{"compound": "rutile germania", "system": "+0.8% [110] uniaxial strain", "method": "rigid-ion Morse (force field)", "V/N [Å³ per atom]": 9.4, "experiment": "unstrained GeO2 (P42/mnm): volume = 9.23 Å³/atom (diffraction)"}
{"compound": "Al₂InN₃", "space_group": "P3m1", "system": "+2.25% equibiaxial strain in (101̄0)", "method": "r2SCAN", "remark": "doubtful", "average ε∞": 5.284, "orientationally averaged refractive index in the long-wavelength limit": 2.299}
{"compound": "antifluorite magnesium stannide", "space_group": "Fm3̄m", "method": "PET-OMAD-S (machine-learned potential)", "V/N [Å³ per atom]": 25.5, "experiment": "volume = 25.80 Å³/atom (diffraction)"}
{"compound": "PdTi₂", "space_group": "Fmmm", "method": "HSE06", "V/N [Å³ per atom]": 15.9, "experiment": "PdTi2 (I4/mmm): volume = 16.00 Å³/atom (diffraction)"}
{"compound": "Au₃Ca₂Si", "space_group": "R3̄m", "method": "PET-MAD-S 1.6 (machine-learned potential)", "remark": "without LO-TO splitting", "ω_max(Γ) [1/cm]": 240}
{"compound": "Pb2NiF6", "space_group": "P-3", "method": "r²SCAN+rVV10", "total magnetic moment per atom [μ_B/atom]": 0.22}
{"compound": "NbTiBa₂O₆", "space_group": "Fm3̄m", "method": "MN12-L", "calculated band gap Eg [eV]": 0.00}
{"compound": "BiSbS₂F₂", "space_group": "Pmn2₁", "method": "r²SCAN+D3(BJ)", "mh* (harmonic average over directions) [m_e]": 0.734, "ω_max(Γ) of the simulation cell [1/cm]": 351.4}